* TaInSeCl4 in C2: SevenNet-l3i5 (machine-learned potential) ΔHf -1.11 eV atom⁻¹
* Ru2AlP in P4/mmm, tetragonal: DFT (r2SCAN) ΔHf -0.60 eV atom⁻¹
* VPd6In in P4/mmm: optB88-vdW (remark: doubtful: it includes the strain energy of another functional's geometry) ΔHf -0.35 eV atom⁻¹
* Ra4S3O in C2/m: r2SCAN+rVV10 ΔHf -2.29 eV atom⁻¹
* YCoGa5 in P4/mmm, tetragonal: DFT (LDA) ΔHf -0.55 eV atom⁻¹
* SrCdOTe in Cmc21, orthorhombic: DFT (r2SCAN) ΔHf -1.69 eV atom⁻¹
* TiRu3RhAl3 in Amm2, orthorhombic: DFT (r2SCAN) ΔHf -0.91 eV atom⁻¹
* V2AlC MAX phase in P63/mmc: RPA@r2SCAN ΔHf -0.54 eV atom⁻¹; vs experiment: formation enthalpy = -188 kJ/mol (give or take 0.037, at 298 K, from a reaction's equilibrium temperature)
* RbBaAgVSe4 in I-4, tetragonal: hybrid DFT (HSE06) ΔHf -1.14 eV atom⁻¹
* La2Pd3Ge in R-3m, rhombohedral: PET-OMat-S (machine-learned potential) ΔHf -0.78 eV atom⁻¹
* Ta3GaB3 in Imm2, orthorhombic: DFT (r2SCAN) ΔHf -0.47 eV atom⁻¹
* Cd2GeSiAs4 in I-4, tetragonal: WC ΔHf -0.07 eV atom⁻¹
* D1a WNi4: DFT (r2SCAN) ΔHf -0.06 eV atom⁻¹
* Hf3Se2Te4 in P-3m1, trigonal: HSE06+D3(BJ) ΔHf -1.16 eV atom⁻¹
* Al5N2As3 in Imm2, orthorhombic: hybrid DFT (HSE06) ΔHf -0.70 eV atom⁻¹
* TaIrCo4 in F-43m: DFT (LDA) (remark: doubtful: it includes the strain energy of another functional's geometry) ΔHf -0.19 eV atom⁻¹